PET-OMAD-S (machine-learned potential) run on TaYS₄ (P2/c) finished: shear modulus (Hill average) = 30.15 GPa, Young's modulus (Hill average) = 80.07 GPa, Poisson's ratio (Hill average) = 0.328, longitudinal speed of sound in a polycrystal = 4.742 km/s, transverse speed of sound in a polycrystal = 2.400 km/s, elastic Debye temperature = 290.1 K
PBEsol run on alpha-germanium(II) telluride (R3m) finished: shear modulus (Hill average) = 33.19 GPa, Young's modulus (Hill average) = 79.56 GPa, elastic constant C11 = 105.9 GPa, elastic constant C12 = 19.16 GPa, elastic constant C13 = 25.77 GPa; vs measured: shear modulus = 23.4 GPa (ultrasonic pulse-echo time of flight), Young's modulus = 50.9 GPa (resonant ultrasound spectroscopy at room temperature)
PBEsol run on InGaN₂ (P-4m2) finished: shear modulus (Hill average) = 73.93 GPa, Young's modulus (Hill average) = 191.9 GPa, elastic constant C11 = 282.3 GPa, elastic constant C12 = 60.39 GPa, elastic constant C13 = 130.2 GPa
LDA run on Sr₃BaO₄ (Pm-3m) finished: shear modulus (Hill average) = 55.40 GPa, Young's modulus (Hill average) = 139.9 GPa, highest zone-centre vibration of the computed cell = 318.8 cm⁻¹, energy of mixing from SrO and BaO in the Fm-3m structure = 49.37 meV/atom, Poisson's ratio (Hill average) = 0.263, longitudinal speed of sound in a polycrystal = 5.577 km/s
PET-OMAD-S (machine-learned potential) run on Na2In2Se3S (Cm) finished: shear modulus (Hill average) = 24.56 GPa, Young's modulus (Hill average) = 61.57 GPa, highest zone-centre vibration of the computed cell = 237.6 cm⁻¹, energy of mixing from NaInS2 and NaInSe2 in the R-3m structure = 5.903 meV/atom, Poisson's ratio (Hill average) = 0.254, longitudinal speed of sound in a polycrystal = 3.895 km/s
r²SCAN run on Al₂ScN₃ (I-4m2) finished: shear modulus (Hill average) = 76.97 GPa, Young's modulus (Hill average) = 203.0 GPa, elastic constant C11 = 350.6 GPa, elastic constant C12 = 54.36 GPa, elastic constant C13 = 152.4 GPa
PET-OMat-S (machine-learned potential) run on VTi₂C₂N (I4mm) finished: shear modulus (Hill average) = 177.2 GPa, Young's modulus (Hill average) = 434.9 GPa, elastic constant C11 = 506.2 GPa, elastic constant C12 = 177.1 GPa, elastic constant C13 = 128.1 GPa, elastic constant C33 = 509.8 GPa
PET-OMAD-S (machine-learned potential) run on AuGa2 (Fm-3m) finished: shear modulus (Hill average) = 11.70 GPa, Young's modulus (Hill average) = 33.54 GPa, elastic constant C11 = 92.98 GPa, elastic constant C12 = 80.07 GPa, elastic constant C44 = 17.41 GPa, Poisson's ratio (Hill average) = 0.434
PET-OMAD-S (machine-learned potential) run on Rh₃Al₂Be (P-3m1) finished: shear modulus (Hill average) = 99.71 GPa, Young's modulus (Hill average) = 255.2 GPa, highest zone-centre vibration of the computed cell = 350.5 cm⁻¹, energy of mixing from BeRh and AlRh in the Pm-3m structure = -12.04 meV/atom, Poisson's ratio (Hill average) = 0.280, longitudinal speed of sound in a polycrystal = 6.246 km/s
PET-OMAD-S (machine-learned potential) run on GaSrSiH (P3m1) finished: shear modulus (Hill average) = 38.74 GPa, Young's modulus (Hill average) = 93.17 GPa, elastic constant C11 = 132.8 GPa, elastic constant C12 = 36.22 GPa, elastic constant C13 = 25.93 GPa, elastic constant C33 = 62.22 GPa
PET-OMAD-S (machine-learned potential) run on Al₃SrBa₂Ge₃H₃ (R3) finished: shear modulus (Hill average) = 35.18 GPa, Young's modulus (Hill average) = 84.79 GPa, highest zone-centre vibration of the computed cell = 1216 cm⁻¹, energy of mixing from BaAlGeH and SrAlGeH in the P3m1 structure = 1.792 meV/atom, Poisson's ratio (Hill average) = 0.205, longitudinal speed of sound in a polycrystal = 4.554 km/s
PBEsol run on cassiterite (tin(IV) oxide) finished: shear modulus (Hill average) = 87.07 GPa, Young's modulus (Hill average) = 226.6 GPa, elastic constant C11 = 227.9 GPa, elastic constant C12 = 161.6 GPa, elastic constant C13 = 142.6 GPa, elastic constant C33 = 402.1 GPa; vs measured: shear modulus = 98 GPa (polycrystal, 293 K), Young's modulus = 263 GPa (298 K), C11 = 261.7 GPa (single crystal), C12 = 177.2 GPa (cassiterite (rutile structure), 298 K), C13 = 156 GPa (single crystal, ultrasonic pulse superposition), C33 = 449.6 GPa (single crystal)
PBEsol run on In2PN (P-4m2) finished: shear modulus (Hill average) = 35.27 GPa, Young's modulus (Hill average) = 93.79 GPa, elastic constant C11 = 151.9 GPa, elastic constant C12 = 50.81 GPa, elastic constant C13 = 75.68 GPa, elastic constant C33 = 118.0 GPa
PET-OMAD-S (machine-learned potential) run on rock-salt sodium fluoride (Fm-3m) finished: shear modulus (Hill average) = 31.29 GPa, Young's modulus (Hill average) = 76.54 GPa, elastic constant C11 = 97.92 GPa, elastic constant C12 = 20.11 GPa, elastic constant C44 = 27.04 GPa, Poisson's ratio (Hill average) = 0.223; vs measured: shear modulus = 31 GPa (polycrystal, 298 K), Young's modulus = 77 GPa (cubic, polycrystal, 293 K), C11 = 97 GPa (295 K), C12 = 22.9 GPa (4.2 K), C44 = 28.8 GPa (rocksalt, low-temperature limit), Poisson's ratio = 0.24 (cubic, polycrystal, 293 K)
GFN1-xTB (tight binding) run on Ag₂BrCl (P4/mmm) finished: shear modulus (Hill average) = 8.77 GPa, Young's modulus (Hill average) = 25.00 GPa, energy of mixing from AgCl and AgBr in the Fm-3m structure = -3.246 meV/atom, Poisson's ratio (Hill average) = 0.426, longitudinal speed of sound in a polycrystal = 3.408 km/s, transverse speed of sound in a polycrystal = 1.225 km/s
r²SCAN run on MgSr₃O₄ (Pm-3m) finished: shear modulus (Hill average) = 66.38 GPa, Young's modulus (Hill average) = 163.6 GPa, Poisson's ratio (Hill average) = 0.233, longitudinal speed of sound in a polycrystal = 6.415 km/s, transverse speed of sound in a polycrystal = 3.787 km/s, elastic Debye temperature = 498.4 K